Calculations on chalcopyrite zinc silicon arsenide (on the lattice of ZnGeAs2) with DFT (PBEsol) yield a harmonic mean of the directional hole effective masses of 0.119 m0, a VRH shear modulus G of 42.33 GPa, a polycrystalline Young's modulus (Hill) of 102.8 GPa, a c$_{11}$ of 99.68 GPa and a c$_{12}$ of 40.03 GPa. With r2SCAN meta-GGA, we obtain for Ir$_{2}$Pt$_{2}$GeSi in P3m1 a DOS near E$_{F}$ (about ±0.2 eV) of 0.456 states/eV per atom. With DFT (PBEsol), we obtain for HgLiTe in Pnma a mass density of 7.970 g/cc, a mean nearest-neighbour distance of 2.846 Å, an a-axis lattice constant of 7.850 Å, a lattice constant b of 4.475 Å, a lattice constant c of 7.951 Å and an average of the 16 shortest interatomic distances from the Hg site of 3.505 Å. With PBE+D3(BJ), we obtain for MoSSe in P$\bar{6}$m2 (P-6m2 order with 5% unlike pairs) a ΔH$_{f}$ of -0.83 eV per atom. With revPBE, we obtain for InScO$_{3}$ in R3c a CBM effective mass of 0.40 m0. With DFT (PBE), we obtain for 3R-copper indium oxide a calculated band gap of 0.24 eV. With r2SCAN meta-GGA, we obtain for SnGeO4 in Pnc2 (+1.5% biaxial strain in the (001) plane) (remark: doubtful) a harmonic mean of the directional hole effective masses of 1.930 m0. Calculations on D022 titanium trialuminide (at 4.5 GPa) with EAM (force field) (remark: doubtful: it relaxed to a cell whose proportions differ from the given one's by over 8%) yield a lowest optical-branch frequency at the BZ center (negative for an imaginary mode) of 237.8 cm^-1. With DFT (PBE), we obtain for cadmium(II) oxide (CdO) in Fm$\bar{3}$m (+1.6% uniaxial strain along [110]) a V/N of 13.7 Å3/atom. In experiments on unstrained CdO (Fm-3m), the volume is 12.95 Å³/atom (diffraction). With DFT (PBEsol), we obtain for Mo4Re in C2/m (-0.5% biaxial strain in the (001) plane) an a-axis lattice constant of 12.79 Å, a lattice constant b of 4.387 Å, a lattice constant c of 2.721 Å, a mass density of 12.52 g/cc, a mean nearest-neighbour distance of 2.673 Å and a shortest Mo–neighbor distance in the first coordination shell of 2.656 Å. With DFT (PBEsol), we obtain for ordered Sn$_{0.1}$Si$_{0.4}$Ge$_{0.5}$ in R3m a DOS near E$_{F}$ (about ±0.2 eV) of 0.070 states/eV per atom. With GFN1-xTB (tight binding), we obtain for CSi5 in P3m1 a V/N of 18.3 Å3/atom. Calculations on CrTiCN in Cm with WC yield a DOS near E$_{F}$ (about ±0.4 eV) of 0.384 states/eV per atom and a maximum spin magnetic moment on a single atom of 1.664 Bohr magnetons. Calculations on dicopper tin trisulfide (Cu$_{2}$SnS$_{3}$) in Cc (-2% biaxial strain in the (001) plane) with PW91 yield an E$_{strained}$ − E$_{unstrained}$ of 6.559 meV per atom and a mean in-plane stress σ$_{∥}$ (positive = tensile) of -2.540 GPa. Calculations on Fe$_{5}$Ni in R$\bar{3}$m (+1.6% biaxial strain in the (11-20) plane, other dimensions held) with MEAM (force field) yield an E$_{strained}$ − E$_{unstrained}$ of 6.133 meV per atom and a mean in-plane stress σ$_{∥}$ (positive = tensile) of 4.350 GPa. With revPBE, we obtain for TiWN in P3m1 (+3% uniaxial strain along [0001], other dimensions held) a DOS near E$_{F}$ (about ±0.2 eV) of 0.472 states/eV per atom and an average band velocity magnitude at E$_{F}$ of 5.001 10⁵ m/s.